{"compound": "PrPt", "space_group": "Pnma", "method": "r²SCAN", "cell volume per atom [A^3/atom]": 24.5}
{"compound": "CeB4", "space_group": "P4/mbm, no. 127", "method": "MS2", "cell volume per atom [A^3/atom]": 10.4, "lab value": "volume 10.64 Å³/atom (diffraction)"}
{"compound": "La3Si2", "space_group": "P4/mbm, no. 127", "method": "HSE06+D3", "cell volume per atom [A^3/atom]": 26.5}
{"compound": "PbTaSe2", "space_group": "P-6m2, no. 187", "method": "OFR2", "cell volume per atom [A^3/atom]": 23.8, "lab value": "volume 23.96 Å³/atom (diffraction)"}
{"compound": "C15 ZrZn2", "space_group": "Fd-3m", "method": "LAK", "cell volume per atom [A^3/atom]": 17.4, "lab value": "volume 16.86 Å³/atom (diffraction)"}
{"compound": "wurtzite ZnO", "space_group": "P63mc, no. 186", "method": "r²SCAN+rVV10", "cell volume per atom [A^3/atom]": 11.7, "lab value": "volume 11.90 Å³/atom (298 K, diffraction)"}
{"compound": "jeppeite (K2Ti6O13)", "method": "B3LYP", "cell volume per atom [A^3/atom]": 12.9, "lab value": "volume 12.73 Å³/atom (diffraction)"}
{"compound": "Tl4CdI6", "space_group": "P4/mnc, no. 128", "method": "r²SCAN", "cell volume per atom [A^3/atom]": 38.6, "lab value": "volume 37.19 Å³/atom (293 K, diffraction)"}
{"compound": "P-phase NaNbO3", "method": "PBE0", "cell volume per atom [A^3/atom]": 11.8, "lab value": "volume 11.89 Å³/atom (diffraction)"}
{"compound": "AuI", "space_group": "P42/ncm, no. 138", "method": "PET-MAD (a learned potential that was trained on r²SCAN), at its own relaxed structure and not DFT's", "cell volume per atom [A^3/atom]": 33.5, "lab value": "volume 32.48 Å³/atom (diffraction)"}
{"compound": "ordered Ba0.9Sr0.1TiO3", "space_group": "P4, no. 75", "method": "r²SCAN+D3", "cell volume per atom [A^3/atom]": 12.7}
{"compound": "FeB-type YNi", "method": "HSEsol", "cell volume per atom [A^3/atom]": 19.3, "lab value": "volume 20.34 Å³/atom (diffraction)"}
{"compound": "marokite (CaMn2O4)", "method": "optB88-vdW", "cell volume per atom [A^3/atom]": 10.9, "lab value": "volume 10.91 Å³/atom (300 K, diffraction)"}
{"compound": "PrPt2", "space_group": "Fd-3m", "method": "SCAN", "cell volume per atom [A^3/atom]": 19.1, "lab value": "volume 19.09 Å³/atom (diffraction)"}
{"compound": "HoRh2", "space_group": "Fd-3m", "method": "GGA-PBEsol", "cell volume per atom [A^3/atom]": 17.0, "lab value": "volume 17.06 Å³/atom (diffraction)"}
{"compound": "cotunnite-type SnCl2", "space_group": "Pnma", "method": "r²SCAN+D3", "cell volume per atom [A^3/atom]": 26.6, "lab value": "volume 26.49 Å³/atom (diffraction)"}